## silver sodium indium sulfide (AgNaIn2S4) in No. 121
SCAN results
remark: doubtful
m_h* (harmonic average over directions): 0.638 m_0

## magnesium cadmium zinc selenide (Mg2CdZnSe4) in No. 121
PET-OMat-S (machine-learned potential) results
cell volume per atom: 26.8 Å3/atom

## alpha-Na2CO3, ε_biax = -0.5% in the (0001) plane
DFT-r2SCAN results
cell volume per atom: 12.0 Å3/atom
experimental value: unstrained Na2CO3 (C2/m): volume = 11.52 Å³/atom (diffraction)

## V6InSn in Pm-3
SevenNet-l3i5 (machine-learned potential) results
frequency of the lowest Γ-point optical mode (negative values denote imaginary frequencies): 93.61 cm^-1

## rubidium potassium cadmium oxide (RbKCdO2) in No. 107, ε_biax = -1.5% in the (001) plane
mBEEF results
electron band mass: 0.75 m_0

## C12H16NiO2S8 in P-1, at 2 GPa
HSE06+D3(BJ) results
frequency of the lowest Γ-point optical mode (negative values denote imaginary frequencies): 60.33 cm^-1

## Pt3O8 in R-3, +2% biaxial strain in the (0001) plane
DFT-r2SCAN results
cell volume per atom: 11.0 Å3/atom

## hafnium nickel silicide (HfNi2Si2) in No. 139, +1.5% [100] uniaxial strain
vdW-DF2 results
average DOS within approximately ±0.2 eV of the Fermi level: 0.523 states/eV per atom
energy relative to the unstrained structure: 1.347 meV per atom
uniaxial stress (tension positive): 2.124 GPa

## MgSb4O8 in No. 2
DFT-HSE06 results
onset energy of strong light absorption (abs. coeff. 10/μm): 3.304 eV
reflectivity R(λ = 589 nm): 15.66 %
refractive index at a wavelength of 589 nm: 2.310
optical constant k at λ = 589 nm: 0.000
refractive index at a wavelength of 193 nm: 2.361
optical constant k at λ = 193 nm: 1.198

## Fe2Co2Pd4As3P in No. 42
DFT-r2SCAN results
average DOS within approximately ±0.4 eV of the Fermi level: 0.744 states/eV per atom

## Fe3Co3Cu4 in P3m1
EAM (force field) results
bulk modulus B: 143 GPa

## intermetallic Ta2NbWCo8 in No. 115
MS2 results
remark: doubtful: it includes the strain energy of another functional's geometry
formation enthalpy: -0.11 eV/atom

## C3I3N3 in R-3c, at 4.5 GPa
HSE06+D3 results
theoretical direct band gap: 3.114 eV

## sodium indium gallium selenide (Na2InGaSe4) in No. 38
LAK results
formation enthalpy: -0.99 eV/atom

## GdSc2ZnN in P4/mmm
DFT-HSE06 results
formation enthalpy: -0.91 eV/atom

## intermetallic ScPd2Cd in No. 225
DFT-PBEsol results
cell volume per atom: 16.9 Å3/atom